Simulation summary

Formula & Symmetry & System & Functional & Result & experiment \\
\hline
trigonal Al5BAs6 & P3m1 & - & HSE06 & calculated minimum direct band gap 0.896 eV & - \\
TiGe2 & Cmcm & - & PBE & ΔEf -0.41 eV atom⁻¹ & - \\
monoclinic SbOBr3 & C2/m & - & rVV10 & density of states within about 0.2 eV of the Fermi energy 0.246 states/eV per atom & - \\
tetragonal Hf4CN3 & I4/mmm & - & PBEsol & calculated band gap Eg 0.00 eV & - \\
hexagonal CSi5 & P-6m2 & +1% biaxial strain in (0001), no Poisson relaxation & PBEsol & density of states within about 0.4 eV of the Fermi energy 0.148 states/eV per atom; strain energy per atom 2.254 meV/atom; half-trace of the in-plane stress tensor (compression negative) 2.191 GPa & - \\
HfZrNb2S8 & C2/m & - & r2SCAN+rVV10 & density of states within about 0.4 eV of the Fermi energy 0.372 states/eV per atom & - \\
monoclinic Ba2TeSeO6 & Pm & - & PBEsol & calculated band gap Eg 3.08 eV & - \\
orthorhombic ZrTiSi2 & Pmc21 & +2% strain along [001], no Poisson relaxation & r2SCAN & nearest-neighbor distance averaged over all atoms 2.551 Å; shortest center-to-vertex distance in the Ti coordination polyhedron 2.684 Å; distance from titanium to the furthest atom in its first coordination sphere 2.857 Å & - \\
α-WSnO4 & - & (010)-plane biaxial strain: +1.2% & PBEsol & V/N 13.8 Å3/atom & unstrained WSnO4 (Pnna): volume 13.65 Å³/atom (diffraction) \\
rhombohedral In2Ga2AlP5 & R3m & - & RPBE & calculated minimum direct band gap 1.135 eV & - \\
tetragonal KLaZr2O6 & P4/mmm & - & MACE-MPA-0 (machine-learned potential) & polycrystalline shear modulus in the Voigt-Reuss-Hill approximation 79.34 GPa; Hill-averaged Young's modulus 205.0 GPa; C11 291.8 GPa; C12 82.65 GPa; C13 99.60 GPa; C33 334.3 GPa & - \\
PtGe & R-3m & on the lattice of SnGe & r2SCAN+rVV10 & calculated band gap Eg 0.00 eV & unstrained PtGe (Pnma): band gap 0 eV (a metal, no gap) \\